Computed values

r²SCAN+rVV10 predicts that Mg(HF)2(BF4)2 (P-1) has a ΔE_f of -2.9 eV/atom.
r²SCAN predicts that Na₃Ag(PO₄)₂ (C2/m, #12) has a magnetic moment per atom of 0.0 Bohr magnetons per atom.
r²SCAN predicts that NbMnZn (P6̄2m, #189) has a magnetic moment per atom of 0.7 Bohr magnetons per atom.
HSE predicts that Rb4OCl2 (I4/mmm) has a calculated VBM–CBM gap of 1.7 eV.
HSE predicts that Cs₄BaU₃O₁₂ (Im3̄m, #229) has a calculated minimum vertical gap between the valence and conduction bands of 3.64 eV.
r²SCAN gives Tl₃MnFeSe₄ (P1, #1) a calculated VBM–CBM gap of 1.1 eV.
r²SCAN predicts that Na₂CrSe₂ (C2/m, #12) has an average volume per atom of 25 Å3/atom.
Experimentally, Na3Ca3AlP4 (P63mc) has a volume of 23.24 Å³/atom (200 K, diffraction). r²SCAN gives Na₃Ca₃AlP₄ (P6₃mc, #186) an average volume per atom of 23 Å3/atom.
r²SCAN gives CsCl-type LaCd a rigidity modulus of 18 GPa and a Young's modulus of elasticity of 49 GPa.
r²SCAN predicts that BeCN₂ (Cmc2₁, #36) has a magnetic moment per atom of 0.0 Bohr magnetons per atom.
HSE gives Li₂Tl₂GeTe₄ (Fmm2, #42) a calculated minimum vertical gap between the valence and conduction bands of 1.01 eV.
GGA-PBE gives diyttrium carbide electride (R3̄m, #166) a mass per unit volume of 4.56 g/cm^3, an energy relative to the most stable decomposition products of -105 meV per atom, an E_coh per atom of 5.72 eV/atom and a DOS at the Fermi level of 0.54 per eV per atom.
r²SCAN+rVV10 predicts that SrOs2P2 (I4/mmm) has an average volume per atom of 18 Å3/atom.
r²SCAN predicts that Ti₄H₃ (I4₁/amd, #141) has an energy relative to the most stable decomposition products of 34 meV per atom.
HSE gives BaAu2 (Fm-3m) a calculated VBM–CBM gap of 0.0 eV.
derived from the RPA on formation and cohesion (on PBEsol's orbitals) predicts that Zn₃BeS₄ (I4̄2m, #121) has a RPA-calculated energy of formation per atom of sulfur of -2.11 eV.
r²SCAN+rVV10 gives Na₃GdBr₆ (P2₁/c, #14) an average volume per atom of 29 Å3/atom.
r²SCAN+U gives PdCrCl₆ (R3, #146) (remark: the magnetic order is undecided) a magnetic moment per atom of 0.2 Bohr magnetons per atom.
GGA-PBE predicts that ScNiBe₂ (R3̄m, #166) has a rigidity modulus of 58 GPa and a Young's modulus of elasticity of 149 GPa.
HSE06+D3 gives CdAu2HfO4 (P2/m) a calculated VBM–CBM gap of 2.4 eV.
GGA-PBE gives sodium hydroxide (Cmc2₁, #36) a rigidity modulus of 15.2 GPa and a Young's modulus of elasticity of 39 GPa.
r²SCAN predicts that Sr₈Ni (P6̄m2, #187) has a magnetic moment per atom of 0.0 Bohr magnetons per atom.
r²SCAN gives MnCoNi2B4 (Pmm2) a magnetic moment per atom of 0.3 Bohr magnetons per atom.
r²SCAN predicts that K2Hg3S4 (Ibam) has a ΔE_f of -0.7 eV/atom.